With HLE17, we obtain for FeV (Pm-3m) (remark: doubtful) a magnetization M of 0.06 Bohr magnetons per atom. When FeV (Pm-3m) is measured, the net moment is 0.41 μB/atom (roughly).
Calculations on BaMnGe (P4/nmm) (-1% biaxial strain in the (100) plane) with r2SCAN yield a magnetization M of 1.36 Bohr magnetons per atom.
Calculations on γ′-Co3Ti (-0.75% biaxial strain parallel to (001)) with LDA (VWN) yield a magnetization M of 0.00 Bohr magnetons per atom.
With PBEsol, we obtain for CePd2Sb2Zr (C2/m) (uniaxial [11-20] strain of +3%) a magnetization M of 0.00 Bohr magnetons per atom.